Calculated properties

SCAN+rVV10 run on Sn5S6Se4 (Cm), point defect P_Se (site 3 of 4), on 1 of 8 sublattice sites finished: theoretical gap between filled and empty levels = 0.000 eV
SG4 run on La2Mg6Si3 (P31m), neutral point defect Si_Mg (7-fold site), simulation box of 66 atoms finished: density of states within about 0.4 eV of the Fermi level = 0.267 states/eV per atom
LDA run on TiCsTe2 (001) (C2/c), 8.8 Å thick finished: net magnetic moment = 0.25 μB per atom
PBEsol run on KCNSe (010) (Pbcm), 13.4 Å thick finished: electron affinity = 1.97 eV
LDA run on Cs4IrO4 (C2/m) (remark: doubtful: the smearing may have much effect on the result) finished: largest spin moment on one atom = 1.258 μB
HSE06 run on Bi2Sb4S4Te5, point defect Ge_Bi (next to 2 S and 4 Te) in a sheet, on 1 of 4 sublattice sites (remark: doubtful) finished: electron affinity = 5.15 eV
r²SCAN+D3(BJ)-ATM run on V2ZrO7 (Pa-3), point defect As_O (next to 1 V), on 1 of 28 sublattice sites finished: theoretical widest gap near the Fermi level = 1.073 eV, theoretical gap between filled and empty levels = 1.073 eV [expt.: undoped V2ZrO7 (Pa-3): optical gap = 2.05 eV (ceramic, 298 K, UV-vis absorption)]
r2SCAN run on W2V2CN3 (Fmm2), point defect P_N (next to 4 V and 2 W), on 1 of 9 sublattice sites finished: density of states within about 0.4 eV of the Fermi level = 0.267 states/eV per atom
LDA run on Pt4SSe4Te3 (Pm), free-standing 2D crystal, 2L finished: density of states within about 0.2 eV of the Fermi level = 0.271 states/eV per atom
HSE06 run on Cu2O (P43212), (101) surface, 10.5 Å film (remark: doubtful: the cells may differ in a second way, such as a distortion that only some of them made, so their differences needn't come from the stated change) finished: electron affinity = 4.22 eV [expt.: Cu2O (cuprite, Pn-3m): electron affinity = 3.3 eV (approximate)]
OFR2 run on ZrBaO3 (Imma), point defect Sc_Zr, on 1 of 8 sublattice sites (remark: doubtful: the moment doesn't fit the electron count, so bands are partly filled on this k-mesh) finished: net spin moment of the cell = 0.768 μB, largest spin moment on one atom = 0.060 μB
N12 run on CoFe4Si (P4/mmm) (remark: doubtful: it includes the strain energy of another functional's geometry) finished: formation energy = -0.22 eV per atom
MS1 run on Al8AuAgNi2Sr4 (Cm) (remark: doubtful: it includes the strain energy of another functional's geometry) finished: formation energy = -0.43 eV per atom
PBEsol run on Ni4Pt3Fe4Mn (Pmmm), neutral point defect v_Ni (next to 6 Fe, 2 Ni and 4 Pt), simulation box of 48 atoms finished: density of states within about 0.4 eV of the Fermi level = 0.987 states/eV per atom, spin polarisation near the Fermi level = -28.09 %, net spin moment of the cell = 71.55 μB, largest spin moment on one atom = 3.139 μB
HSE06 run on Sn2InBr5 (Fmmm), point defect Zn_In, on 1 of 4 sublattice sites (remark: doubtful: it includes the strain energy of another functional's geometry) finished: substitution energy = 1.87 eV
r2SCAN run on Ti3CrC3N (Cm) finished: density of states within about 0.4 eV of the Fermi level = 0.218 states/eV per atom, largest spin moment on one atom = 2.317 μB
r2SCAN run on Pd3HfSc2Ge3 (Amm2), neutral point defect Ge_Sc, simulation box of 36 atoms finished: mean outward shift of the defect site's first shell of neighbours = 0.016 Å, largest shift of a host atom = 0.615 Å
PET-OMat-S (machine-learned potential) run on CrCoO4 (Cmcm) finished: volume = 12.4 Å³ per atom [expt.: volume = 11.92 Å³/atom (diffraction)]
r2SCAN run on ZnRh (110) (Pm-3m), 14.7 Å thick finished: mean distance to the nearest neighbour = 2.569 Å, distance between the film's outermost nuclei = 12.77 Å, shortest distance between two atoms = 2.537 Å
r2SCAN run on GaMg (11-20) (P-6m2), 4.7 Å thick finished: density of states within about 0.2 eV of the Fermi level = 0.369 states/eV per atom
PBEsol run on CrKO2 (11-20) (P63/mmc), 6.1 Å thick (remark: not the ground state) finished: electron affinity = 1.30 eV
HSE06 run on Ca5Bi3 (P63/mcm), neutral Bi vacancy, 32-atom cell finished: density of states within about 0.4 eV of the Fermi level = 0.253 states/eV per atom
LDA run on InLa2Ge (010) (Amm2), 13.9 Å thick finished: work function = 3.24 eV
vdW-DF-C09 run on Ta4SeS11 (Pm) finished: density of states within about 0.4 eV of the Fermi level = 0.171 states/eV per atom
TASK run on Ge3Si5C6 (Cm) finished: density of states within about 0.4 eV of the Fermi level = 0.103 states/eV per atom
LDA run on Ga6InAs5Sb2 (Imm2), neutral point defect v_As (site 5 of 5), 28-atom cell, μi = μi(pure element) (remark: doubtful: it includes the strain energy of another functional's geometry) finished: formation energy = 2.99 eV
r2SCAN run on Cu3Co2Zr3 (P31m), neutral point defect v_Zr, 24-atom cell, μi = μi(pure element) finished: formation energy = 3.56 eV
SevenNet-0 (machine-learned potential) run on GaCuMn (P63/mmc) finished: volume = 13.4 Å³ per atom
HSE06 run on Zn2Be2Te3S (Cm) (remark: doubtful: it includes the strain energy of another functional's geometry) finished: formation energy = -0.55 eV per atom
LDA run on NiV2Si2 (C2/m), point defect Cu_Ni, on 1 of 6 sublattice sites (remark: doubtful: it includes the strain energy of another functional's geometry) finished: substitution energy = 1.04 eV
LDA run on TiNbWAl (F-43m), neutral Ti-on-W antisite, 32-atom cell, from the pure elements (remark: doubtful: it includes the strain energy of another functional's geometry) finished: formation energy = 0.31 eV
DD-r²SCANH run on Zn3MgSi2O8 (Imm2), point defect Au_Mg, on 1 of 4 sublattice sites finished: theoretical widest gap near the Fermi level = 2.723 eV, theoretical gap between filled and empty levels = 2.517 eV, net spin moment of the cell = 1 μB, largest spin moment on one atom = 0.459 μB